First-principles data

rhombohedral Al2RhBa (R-3m) by PET-OMat-S (machine-learned potential) => volume 24.8 Å³/atom
cubic In2Au (Fm-3m), uniaxially strained by +0.8% along [111] by MS1 => volume 23.2 Å³/atom; vs lab value: unstrained In2Au (Fm-3m): volume = 22.91 Å³/atom (diffraction)
trigonal MoTaSe2Te2 (P3m1), +0.8% isotropic strain within the (0001) plane by BEEF-vdW => volume 25.7 Å³/atom
TaPt (P4/nmm), -1.5% biaxial strain in the (100) plane by EAM (force field) => volume 17.1 Å³/atom
tetragonal RuNb3 (P4/mmm) by DFT-PBEsol => volume 16.5 Å³/atom
hexagonal Cu6MoTi2 (P6/mmm) by PET-MAD-S 1.6 (machine-learned potential) => volume 13.0 Å³/atom
orthorhombic TiW3C4 (Cmm2) by PET-MAD-S 1.6 (machine-learned potential) => volume 10.5 Å³/atom
rhombohedral dibismuth tritelluride (R-3m), uniaxially strained by +1.5% along [11-20] by rev-vdW-DF2 => volume 36.2 Å³/atom; vs lab value: unstrained Bi2Te3 (R-3m): volume = 33.95 Å³/atom (diffraction)